Simulation summary

crystal  symmetry  system  functional  computed band-gap energy [eV]  experiment
Ti4RuFe3  P4/mmm  (110) surface, 8.4 Å film  r2SCAN+rVV10  0.00  -
BeZnS2  Pna21  -  HSE06 hybrid DFT  4.65  -
CaLa2P  R-3m  -  vdW-DF-C09  0.00  -
Sr3CaN2H2  R-3m  -  HSE06 hybrid DFT  2.09  -
MgGa5 (110) surface  C2/m  7.3 Å thick film  DFT (PBEsol)  0.00  -
CuNbO3 (010) surface  P-1  18.0 Å thick film  DFT (PBEsol)  1.14  bulk CuNbO3 (C2/m): band gap = 2.0 eV
CrCuAl (100) surface  P4/nmm  8.8 Å thick film  HSE06 hybrid DFT  0.00  -
HfZrSe2H4  Pm  -  HSE06 hybrid DFT  1.00  -
Pb4Cd2Se5Te  P-3m1  -  LAK  0.79  -
CsZnAs (010) surface  C2/m  10.4 Å thick film  HSE12s  1.52  -
ordered Ge0.5Si0.5O2  Cc  -  HSE06@PBE  6.62  -
ScIrAl2  -  slab cut parallel to the (001) plane, around 14 Å in thickness, indices relative to the ordered structure's axes, outermost Al exchanged for Ga  HSE06 hybrid DFT  0.00  -
TaCo6Si6  P6/mmm  -  HSE06 hybrid DFT  0.00  -
CsCaSbBr6  P312  -  HISS  4.14  -
CaPt2AlSi (100) surface  P4/nmm  16.5 Å thick film  r2SCAN meta-GGA  0.00  -
SrO (10-11) surface  P63/mmc  14.9 Å thick film  rMS-RPBEl  2.24  bulk SrO (Fm-3m): band gap = 5.8 eV